Simulation summary

formula, space group, functional, result, experiment
beryllium orthosilicate, #148, PBE+D3, B0 182 GPa, bulk modulus = 201 GPa (high-pressure X-ray diffraction)
hexagonal titanium diboride, -, AM05, B0 268 GPa, bulk modulus = 244 GPa
monticellite (CaMgSiO4), Pnma, vdW-DF2, lattice parameter a 11.268 angstrom; b 6.471 angstrom; unit-cell edge length c 4.911 angstrom, "a = 11.105, b = 6.381, c = 4.821 Å (diffraction, on the paper's own axes)"
Sc5Ga3, P63/mcm, r2SCAN, lattice parameter a 8.080 angstrom; unit-cell edge length c 5.948 angstrom, "a = 8.067, c = 6.036 Å (Si3Mn5 type)"